First-principles data

MgRh6P4 in P-6m2 / DFT (PBEsol) / volume per atom: 13.5 Å3/atom; vs expt.: volume 13.69 Å³/atom (diffraction)
zinc-blende lithium bromide / PET-OMAD-S+D3(BJ) (machine-learned potential) / volume per atom: 23.2 Å3/atom; vs expt.: LiBr (Fm-3m): volume 20.81 Å³/atom (diffraction)
Fe<sub>3</sub>Ge (iron germanide) in Pm-3m, No. 221 / DFT (r2SCAN) / volume per atom: 12.3 Å3/atom; vs expt.: Fe3Ge (P63/mmc): volume 12.21 Å³/atom (diffraction)
Hf2NbTiO8 in Pmm2 / SevenNet-l3i5 (machine-learned potential) / volume per atom: 11.1 Å3/atom
La2NiZnO6 in R-3, +1.5% uniaxial strain along [0001] / DFT (PBEsol) / volume per atom: 11.4 Å3/atom
La<sub>2</sub>YAl<sub>3</sub>O<sub>9</sub> (lanthanum yttrium aluminum oxide) in Cmmm, No. 65, under an applied pressure of 6 GPa / PET-OMat-S (machine-learned potential) / volume per atom: 10.5 Å3/atom
TiWC<sub>2</sub> (titanium tungsten carbide) in P4/mmm, No. 123 / DFT (r2SCAN) / volume per atom: 10.2 Å3/atom
rock-salt lanthanum arsenide, [111] axis strained uniaxially by +1% / DFT (PBEsol) / volume per atom: 28.6 Å3/atom; vs expt.: unstrained LaAs (Fm-3m): volume 28.72 Å³/atom (diffraction)
WC (tungsten carbide) in P6<sub>3</sub>mc, No. 186 / DFT (PBEsol) / volume per atom: 12.5 Å3/atom; vs expt.: WC (P-6m2): volume 10.38 Å³/atom (diffraction)
Co2CeGeSi in I4mm / MACE-MPA-0 (machine-learned potential) / volume per atom: 15.8 Å3/atom
PtNiSi2 in Pmc21, +1.2% uniaxial strain along [010] / CHGNet 0.3.0 (machine-learned potential) / volume per atom: 13.8 Å3/atom
SnO in Pmn21, at 1 GPa / rVV10 / volume per atom: 18.8 Å3/atom; vs expt.: SnO (P4/nmm) at ambient pressure: volume 18.13 Å³/atom (296 K, diffraction)
In<sub>4</sub>Ga<sub>4</sub>S<sub>3</sub>Se<sub>5</sub> in P3m1, No. 156 / PBE+D3(BJ) / volume per atom: 25.7 Å3/atom
InBAlN<sub>3</sub> in P2<sub>1</sub>, No. 4, [010] axis strained uniaxially by -3.6% / MACE-MPA-0 (machine-learned potential) / volume per atom: 10.0 Å3/atom
Mn3Zn9Si in P63/mmc / DFT (PBE) / volume per atom: 14.4 Å3/atom
Na<sub>2</sub>TaNbO<sub>6</sub> (sodium tantalum niobium oxide) in R3, No. 146 / DFT (PBE) / volume per atom: 12.3 Å3/atom
NiPdSi2 in P21/m / DFT (PBE) / volume per atom: 13.7 Å3/atom
InGa<sub>3</sub>Se<sub>4</sub> (indium gallium selenide) in P3m1, No. 156 / PET-OMat-S+D3(BJ) (machine-learned potential) / volume per atom: 25.7 Å3/atom
MoPAs in Cmc2<sub>1</sub>, No. 36, [100] axis strained uniaxially by +1.2% / DFT (r2SCAN) / volume per atom: 15.9 Å3/atom
Pt<sub>3</sub>Zn<sub>3</sub>SnSb (platinum zinc tin antimonide) in Pmm2, No. 25 / SevenNet-l3i5 (machine-learned potential) / volume per atom: 17.2 Å3/atom
Zr<sub>3</sub>HfO<sub>8</sub> (zirconium hafnium oxide) in Pmmm, No. 47 / DFT (r2SCAN) / volume per atom: 10.9 Å3/atom
Sn<sub>3</sub>Si<sub>4</sub>C<sub>3</sub>Ge<sub>4</sub> in R3m, No. 160, under an applied pressure of 6 GPa / r2SCAN+rVV10 / volume per atom: 16.9 Å3/atom
BaCaLuAsO6 in P4/nmm / DFT (PBE) / volume per atom: 13.1 Å3/atom
Co2Ge in P63/mmc, at 15 GPa / SevenNet-0 (machine-learned potential) / volume per atom: 10.8 Å3/atom